First-principles data

TiRe₂O₆ (space group P-31m, no. 162) | r²SCAN | bulk modulus: 281 GPa
lead(II) metavanadate (PbV₂O₆) (space group C2/m, no. 12) | r2SCAN+U | bulk modulus: 30 GPa [experimental value: PbV2O6 (Pnma): bulk modulus 86.1 GPa (synchrotron powder X-ray diffraction under pressure in neon)]
MgZnCl₄ (space group I4₁cd, no. 110) | r²SCAN | bulk modulus: 6 GPa
LaInP2S6 (space group P21) | r²SCAN | bulk modulus: 22 GPa
Li3YN2 (space group Ia-3) | r²SCAN | bulk modulus: 86 GPa
TbCu₂Al (space group Fm-3m, no. 225) | r²SCAN | bulk modulus: 103 GPa
NaInGeSe4 (space group I-4) | r2SCAN+rVV10 | bulk modulus: 23 GPa
YAgTe2 (space group P3m1) | r2SCAN+rVV10 | bulk modulus: 49 GPa
LiBaN (space group Pnma, no. 62) | r2SCAN+rVV10 | bulk modulus: 45 GPa
tolbachite (copper dichloride) | r2SCAN+rVV10 | bulk modulus: 23 GPa
manganese(II) metavanadate (MnV₂O₆) (space group C2/m, no. 12) | r2SCAN+U | bulk modulus: 39 GPa
lithium iron arsenide (LiFeAs) (space group I-4m2, no. 119) | r²SCAN | bulk modulus: 61 GPa [experimental value: LiFeAs (P4/nmm): bulk modulus 57.3 GPa (powder, X-ray diffraction in a helium-loaded diamond anvil cell)]
Zr₂Os₃Sb₂ (space group R3m, no. 160) | r²SCAN | bulk modulus: 197 GPa
Pd₄Au₃In (space group I4/mmm, no. 139) | r²SCAN | bulk modulus: 161 GPa
ThFe₄Sb₁₂ (space group Im-3, no. 204) | r²SCAN | bulk modulus: 99 GPa
NbSiAs (space group P4/nmm, no. 129) | r²SCAN | bulk modulus: 160 GPa
CoNi₄Be₈ (space group R-3m, no. 166) | r²SCAN | bulk modulus: 171 GPa
magnesium polonide (MgPo) (space group F-43m, no. 216) | r2SCAN+rVV10 | bulk modulus: 33 GPa
SnSiAs₂ (space group R3m, no. 160) | r2SCAN+rVV10 | bulk modulus: 35 GPa
Ni₅Te₄ (space group Pmm2, no. 25) | r²SCAN | bulk modulus: 60 GPa
CsRbCdSiSe4 (space group Pca21) | r2SCAN+rVV10 | bulk modulus: 25 GPa
Pa₄TiMo (space group P6/mmm, no. 191) | GGA-PBEsol | bulk modulus: 134 GPa
Mn4Fe8GeSi3 (space group R-3m) | r²SCAN | bulk modulus: 209 GPa
Li₂MgNiO₄ (space group P2/c, no. 13) | r²SCAN | bulk modulus: 130 GPa
ScTi₂Co₂Sb₃ (space group Pmn2₁, no. 31) | r2SCAN+rVV10 | bulk modulus: 119 GPa
CuScS₂ (space group P3m1, no. 156) | r2SCAN+rVV10 | bulk modulus: 94 GPa
GaSn₂Ge₂ (space group I-4, no. 82) | r2SCAN+rVV10 | bulk modulus: 66 GPa
Ba₂CePtO₆ (space group Fm-3m, no. 225) | r²SCAN | bulk modulus: 153 GPa
CuFe₄AlS₈ (space group R3m, no. 160) | r²SCAN | bulk modulus: 78 GPa
CsBa₂Pd₂Si₁₅ (space group I-4, no. 82) | r²SCAN | bulk modulus: 78 GPa
TiAl₉ (space group Cmmm, no. 65) | r²SCAN | bulk modulus: 102 GPa
inverse trirutile Cr₂TeO₆ | r2SCAN+U | bulk modulus: 222 GPa